Calculated properties

Formula, Symmetry, System, Method, Remark, Result, experimental value
Ga4PAsSb2, Pmm2, -, DFT-LDA, -, polycrystalline shear wave velocity 2.736 km/s; Debye temperature from elastic constants 312.5 K, -
H2HfSe, #31, -1% strain applied along the [100] axis, DFT (PBEsol), without LO-TO splitting, highest Γ-point phonon frequency 1437 cm⁻¹, -
Y4ScInN6, Pm, -, DFT (PBEsol), -, reciprocal of the direction-averaged inverse hole effective mass 0.394 m_e; isotropic shear modulus μ (Hill approximation) 110.2 GPa; Hill Young's modulus EH 272.4 GPa; highest zone-center phonon frequency of the computed cell 595.6 cm⁻¹; ΔH_mix relative to Sc5InN6 (P2/m) and Y5InN6 (P2/m) 28.52 meV/atom; Poisson's ratio (Voigt–Reuss–Hill average) 0.235, -
IrMgRuTi, #216, -2% biaxial strain parallel to (111), PET-MAD-S 1.6 (machine-learned potential), -, lowest q = 0 optical phonon frequency ν_opt (minus sign if imaginary) 175.4 cm⁻¹, -
GeMgO4Pb, #26, -, hybrid DFT (HSE06), -, lowest q = 0 optical phonon frequency ν_opt (minus sign if imaginary) 66.73 cm⁻¹, -
AuKSe, #63, -, hybrid DFT (HSE06), -, calculated density 5.519 g/cm^3; average nearest-neighbor distance 2.734 Å; length of lattice vector a 6.582 Å; b-axis length 8.139 Å; average distance from the K site to its 13 nearest neighbors 3.735 Å, "a = 6.494, b = 8.107, c = 6.672 Å (diffraction, on the paper's own axes)"
Ga4HgP4Te, #160, -1.2% biaxial strain parallel to (0001), PET-OMat-S (machine-learned potential), -, lowest q = 0 optical phonon frequency ν_opt (minus sign if imaginary) 10.54 cm⁻¹, -
Ta2V, #129, -, hybrid DFT (HSE06), -, lowest q = 0 optical phonon frequency ν_opt (minus sign if imaginary) 44.28 cm⁻¹, -
Al3B4N7, R3m, -, rSCAN, -, conduction-band effective mass 0.42 m_e, -
LiCuAl2Se4, I-4, -, DFT (r2SCAN), without LO-TO splitting, highest Γ-point phonon frequency 382 cm⁻¹, -
IMgNSr, #186, -, DFT (r2SCAN), -, mean atomic volume 22.0 Å³ per atom, -
marcasite-type As2Ru, #58, +1% strain applied along the [001] axis, PBEsol+DMFT, -, calculated band gap Eg 0.48 eV, "unstrained As2Ru (Pnnm): optical gap = 0.8 eV (powder, 295 K, approximate, diffuse reflectance)"
AlZr2, #140, "+4.5% strain along the [100] axis, no transverse cell relaxation", hybrid DFT (HSE06), -, calculated band gap Eg 0.00 eV, "unstrained AlZr2 (phase not stated): band gap = 0 eV (metallic, no gap)"
AsBa2Br2SbSr2, #10, -, MACE-MPA-0 (machine-learned potential), -, formation energy per atom -1.58 eV/atom, -
AlGaSe2Te, #8, -, PET-MAD-S 1.6+D3(BJ) (machine-learned potential), -, highest zone-center phonon frequency of the computed cell 347.5 cm⁻¹, -
CoGa2Nb, #123, "-3% strain along the [100] axis, no transverse cell relaxation", PBEsol+DMFT, -, calculated band gap Eg 0.00 eV, -
CaCu2Se4Si, #121, -, r2SCANh, -, mean atomic volume 23.0 Å³ per atom, -
CuInZr, #186, -, WC, -, lowest q = 0 optical phonon frequency ν_opt (minus sign if imaginary) 106.6 cm⁻¹, -
ScPt2Zn, I4/mmm, -2.25% uniaxial strain along [100], HISS, -, mean atomic volume 15.5 Å³ per atom, -
Hf3N4, #12, "-2.25% (001) biaxial strain, out-of-plane dimension fixed", rSCAN, -, calculated band gap Eg 1.16 eV, "unstrained Hf3N4 (cubic Th3P4 type, I-43d): band gap = 1.8 eV (nearly direct; spectroscopy combined with theory, soft X-ray spectroscopy)"
GaO12Sc6Y, #148, -, hybrid DFT (HSE06), -, calculated band gap Eg 6.11 eV, -
H6PdPt, #148, +0.8% biaxial strain parallel to (10-10), DFT (r2SCAN), -, lowest q = 0 optical phonon frequency ν_opt (minus sign if imaginary) 127.0 cm⁻¹, -
Ag3Te4V, #215, -, rev-vdW-DF2, -, lowest q = 0 optical phonon frequency ν_opt (minus sign if imaginary) 36.19 cm⁻¹, -
BiKO6Sc2, #146, at 8 gigapascals, DD-r2SCANH, -, calculated band gap Eg 3.64 eV, -